Calculated properties

GGA-PBEsol gives SrCuSBr in P4/nmm a computed band gap E_g of 0.26 eV.
SevenNet-l3i5 (machine-learned potential) predicts that rhombohedral SnReF6 in R-3 has an elastic stiffness c44 of 11.05 GPa, a Poisson's ratio (Voigt–Reuss–Hill average) of 0.239, a longitudinal sound velocity v_l (polycrystalline) of 1.579 km/s, a S-wave velocity of the polycrystalline material of 0.925 km/s and a θ_D from the mean sound velocity of 117.0 K.
MACE-MPA-0+D3(BJ) (machine-learned potential) predicts that trigonal HfZrVS6 in P3m1 has a volume per atom of 20.1 Å³/atom.
SOGGA predicts that orthorhombic CrSiO3 in Pmma (remark: not the ground state) has a largest single-site spin moment (m_max) of 3.581 μB.
GGA-PBEsol gives orthorhombic YSiNO2 in Imma a volume per atom of 9.5 Å³/atom. In experiments on YSiNO2 (Cmcm), the volume is 12.95 Å³/atom (diffraction).
GGA-PBEsol gives orthorhombic YAlGeO5 in Pbam ((010) in-plane biaxial strain of +4.5%) a volume per atom of 11.2 Å³/atom.
GGA-PBEsol gives PbFCl-type BaFBr a density of 5.355 g/cm^3, an average distance from each atom to its closest neighbor of 2.882 Å, a lattice constant a of 4.455 Å, a unit-cell edge length c of 7.382 Å and a mean bond length between the Br site and its 9 nearest neighbours of 3.390 Å. Experimentally, it has a density of 4.96 g/cm³ (291 K) and a = 4.508, c = 7.441 Å (PbFCl type, single crystal, X-ray diffraction).
r²SCAN gives hexagonal La2GaAl2Sn in P-6m2 an E_f of -0.69 eV atom⁻¹.
LDA predicts that triclinic BiAs7O12 in P1 has an average electron effective mass of 1.07 m_0.
LDA predicts that orthorhombic NaSb3O4Br2 in Amm2 has an average electron effective mass of 0.58 m_0.
SevenNet-l3i5 (machine-learned potential) predicts that cubic BaAsO3 in Fm-3m (remark: without LO-TO splitting) has a highest optical phonon frequency at Γ of 655 1/cm.
HSE06 predicts that rutile-type PdF2 in P4_2/mnm (initial structure: rutile) has a mean density of states in a window of roughly ±0.2 eV centred on E_F of 0.212 states/eV per atom.
SG4 predicts that orthorhombic Ba2CuPd3Zn4 in C222 ([100] axis strained uniaxially by +2%) has a mean density of states in a window of roughly ±0.2 eV centred on E_F of 0.447 states/eV per atom.
PET-MAD-S 1.6 (machine-learned potential) gives Ti3Mo5 in Pbam a softest optical mode frequency at q = 0 (negative if unstable) of 58.68 1/cm.
PET-OMat-S (machine-learned potential) predicts that HfLi4Zn in F-43m has a bulk modulus B of 38 GPa.
SCAN+rVV10 predicts that tetragonal Ti5In4 in I4/mmm (+6.75% [100]/[001] shear strain) has a mean density of states in a window of roughly ±0.2 eV centred on E_F of 0.682 states/eV per atom.